Computed values

PBEsol+D3 run on CuPt-ordered GaAs0.5Sb0.5 finished: electronic density of states near the Fermi level (within about 0.2 eV) = 0.024 states/eV per atom
GGA-PBEsol run on half-Heusler BiPtY finished: bulk modulus B_0 = 99 GPa
r2SCAN meta-GGA run on CdAg (Fd-3m) finished: electronic density of states near the Fermi level (within about 0.2 eV) = 0.247 states/eV per atom, mean magnitude of the group velocity on the Fermi surface = 15.26 10⁵ m/s
PET-OMat-S (machine-learned potential) run on Cu6Au (R-3m) finished: bulk modulus B_0 = 140 GPa
r2SCAN meta-GGA run on L12 AgPt3 (Pm-3m) finished: atomic volume = 15.7 Å^3/atom; vs expt.: volume 14.83 Å³/atom (diffraction)
GGA-PBE run on ordered Sc0.8Al0.1In0.1N (R-3m) finished: atomic volume = 11.4 Å^3/atom
PBE+U run on KTl2MnF6 (P-1) finished: magnetic moment per atom = 0.40 μ_B/atom
GGA-PBE run on FeMo2 (Fmmm) (remark: doubtful) finished: magnetic moment per atom = 0.69 μ_B/atom
MACE-MPA-0 (machine-learned potential) run on MoZrCN (P3m1) (remark: without LO-TO splitting) finished: highest optical phonon frequency at Γ = 478 cm-1
HSE06@PBE run on ordered W0.25Mo0.75O3, 2D slab finished: calculated lowest direct bandgap = 3.884 eV
GGA-PBEsol run on PdRu5Ge2Si (Amm2) finished: density = 10.35 g/cm^3, average distance from each atom to its closest neighbor = 2.412 Å, lattice parameter a = 3.750 Å, cell length b = 10.99 Å, c lattice constant = 6.112 Å, mean radius of the first coordination shell around the ruthenium site = 2.637 Å
GGA-PBE run on ordered Hf0.5Zr0.5O2 (P-4m2), -1.6% axial strain in the [110] direction finished: lattice parameter a = 3.584 Å, c lattice constant = 5.271 Å, density = 8.185 g/cm^3, average distance from each atom to its closest neighbor = 2.065 Å, smallest first-neighbour distance of oxygen = 2.060 Å, distance from oxygen to the furthest atom in its first coordination sphere = 2.071 Å
r2SCAN meta-GGA run on GaIn5N6 (P3m1) finished: ΔE_f = -0.15 eV atom⁻¹
SevenNet-l3i5 (machine-learned potential) run on NaLiFe2F6 (Amm2), +1% uniaxial strain along [100] (remark: doubtful: it relaxed to a cell whose proportions differ from the given one's by over 8%) finished: energy difference ΔE with respect to the unstrained lattice = 0.260 meV atom⁻¹, uniaxial stress σ (positive in tension) = 0.686 GPa
DFT-LDA run on Ir5Ni (P-6m2) finished: electronic density of states near the Fermi level (within about 0.2 eV) = 1.236 states/eV per atom
PBE+D3(BJ) run on 1T-NiTe2 (P-3m1), -3% uniaxial strain along [0001] finished: atomic volume = 21.4 Å^3/atom; vs expt.: unstrained NiTe2 (P-3m1): volume 22.94 Å³/atom (diffraction)
CHGNet 0.3.0 (machine-learned potential) run on Ti3B2Si (P63/mmc), -1.6% biaxial strain in the (0001) plane finished: atomic volume = 12.9 Å^3/atom
HSE06 hybrid DFT run on In2GaAlAs4 (P3m1) finished: calculated VBM–CBM gap = 0.73 eV
PW91 run on GaScAs2 (R-3m) finished: calculated VBM–CBM gap = 0.00 eV
GGA-PBEsol run on TaAlMn2O6 (Fm-3m), with the lattice vectors of Mg2AlTaO6 finished: magnetic moment per atom = 1.00 μ_B/atom
GGA-PBEsol run on ordered BaZr0.5Ti0.5O3 (P4/mmm), -1.5% (001) biaxial strain (remark: doubtful) finished: directionally averaged hole effective mass (harmonic mean) = 1.135 m₀
GGA-PBE run on Mg3ZnO4 (Pm-3m) finished: bulk modulus B_0 = 154 GPa
GGA-PBE run on NiO, 2D slab, uniaxially strained in-plane by +1.6%, normal to a shortest lattice vector finished: WF = 4.93 eV
GGA-PBE run on TiCoTa (P3m1) finished: atomic volume = 15.1 Å^3/atom
GGA-PBE run on ordered KCd0.5Hg0.5Br3 (P4/mmm), at p = 4.5 GPa finished: calculated VBM–CBM gap = 0.00 eV
PET-OMat-S (machine-learned potential) run on GaB5P3As3 (P3m1) finished: G_VRH = 87.33 GPa, Hill-averaged Young's modulus = 212.0 GPa, C11 = 245.7 GPa, C12 = 52.64 GPa, C13 = 61.76 GPa, C33 = 270.1 GPa
GGA-PBEsol run on ordered Sc0.5Al0.5N (P4/mmm), -0.8% (110) biaxial strain finished: directionally averaged hole effective mass (harmonic mean) = 0.260 m₀, energy difference ΔE with respect to the unstrained lattice = 2.023 meV atom⁻¹, direction-averaged in-plane stress σ_ip (positive for tension) = -3.952 GPa
PET-OMat-S (machine-learned potential) run on Cu4NH (P-43m), -2.4% (001) biaxial strain finished: atomic volume = 10.8 Å^3/atom
PET-OMat-S (machine-learned potential) run on WTaO4 (P-421m), ε = +3% along [100], all other strain components zero finished: energy difference ΔE with respect to the unstrained lattice = 9.167 meV atom⁻¹, uniaxial stress σ (positive in tension) = 7.654 GPa
GGA-PBE run on Cs3RbCl4 (Cmmm), +1% biaxial strain in the (001) plane finished: distance from rubidium to the furthest atom in its first coordination sphere = 3.566 Å, perpendicular strain ε_⊥ along the (001) normal = -0.294 %
GGA-PBEsol run on TiHfPbMgO6 (F-43m) finished: ΔE_f = -2.50 eV atom⁻¹
r²SCAN+rVV10 run on cubic GaN, +2.4% axial strain in the [001] direction (remark: without LO-TO splitting) finished: highest optical phonon frequency at Γ = 553 cm-1; vs expt.: unstrained GaN (F-43m): highest zone-centre phonon 552 cm⁻¹